Computed values

ZnMgFeH6 (space group F-43m)
functional: PBEsol
theoretical smallest direct gap: 1.928 eV

Ga6AsN5 (space group P31m), -1.2% biaxial strain in the (0001) plane
functional: HSE06@PBE
theoretical smallest direct gap: 2.111 eV

purple plague (AuAl2) (space group Fm-3m)
functional: SevenNet-0 (machine-learned potential)
G_Hill: 18.05 GPa
polycrystalline Young's modulus (Hill): 51.26 GPa
elastic stiffness constant C11: 125.7 GPa
elastic stiffness constant C12: 97.68 GPa
elastic stiffness constant C44: 21.37 GPa
Voigt-Reuss-Hill Poisson ratio ν_VRH: 0.420

Cd₃NZn (space group No. 221)
functional: BLYP
DOS within ~0.2 eV of EF: 0.536 states/eV per atom

Ru5Cu3 (space group Im-3m), at 2 GPa
functional: PBEsol
unit-cell parameter a: 5.894 Å
D_calc: 11.29 g cm⁻³
mean distance to the closest neighbouring atom: 2.552 Å
minimum first-shell coordination distance d_min of Ru: 2.552 Å
longest Ru–X distance (X = first-shell neighbor): 2.552 Å
volume strain εV: -0.762 %

CHf₄N₄Ti (space group No. 160)
functional: SevenNet-l3i5 (machine-learned potential)
G_Hill: 128.3 GPa
polycrystalline Young's modulus (Hill): 329.7 GPa
elastic stiffness constant C11: 414.3 GPa
elastic stiffness constant C12: 169.6 GPa
elastic stiffness constant C13: 180.9 GPa
elastic stiffness constant C33: 406.8 GPa
observed: CHf4N4Ti (alloy, Fm-3m): Young's modulus 410 GPa (sound velocity)

Co₃Fe (space group No. 221)
functional: PBEsol
net magnetization: 1.9 μB per atom

Sr2MgReO6 (space group Fm-3m), +3.6% shear strain between [001] and [110]
functional: PBEsol
DOS within ~0.2 eV of EF: 0.394 states/eV per atom
spin polarisation in the vicinity of the Fermi level: 57.86 %
maximum local spin moment: 0.578 Bohr magnetons

BaTiO3 (space group Amm2)
functional: GW (G₀W₀@PBE)
theoretical smallest direct gap: 4.588 eV
observed: BaTiO3 (tetragonal, P4mm): smallest direct gap 3.13 eV (single crystal, 298 K, from k^2 extrapolation, optical absorption edge)

CuAu-ordered AsGa₂P
functional: revPBE
atomic volume: 23 Å³ per atom

SnGe2Si3N8 (space group Pm), +1.2% biaxial strain in the (010) plane
functional: r²SCAN
lowest Γ-point phonon frequency excluding acoustic modes (imaginary reported as negative): 93.50 1/cm
mean clamped-ion dielectric constant: 4.619
isotropically averaged refractive index n(λ → ∞): 2.149

Pb2CGe (space group P-4m2)
functional: MS2
DOS(EF): 0.312 states/eV per atom
Fermi-surface average of vF: 3.920 10⁵ m/s

AlO₄P (space group No. 121)
functional: r2SCAN+D3(BJ)
enthalpy of formation: -2.6 eV atom⁻¹
observed: AlO4P (phase not stated): formation enthalpy -1733.8 kJ/mol (single crystal, 298 K)

BaSnP2O8 (space group C2/m), +2.4% uniaxial strain along [001]
functional: r2SCAN+D3(BJ)-ATM
remark: doubtful
harmonic average of the effective mass of holes over crystal directions: 2.297 m₀

NbRu2Pt (space group Fm-3m)
functional: RPBE
remark: without LO-TO splitting
highest optical phonon frequency at Γ: 137 1/cm

C₂SiW (space group No. 156)
functional: r²SCAN
atomic volume: 12 Å³ per atom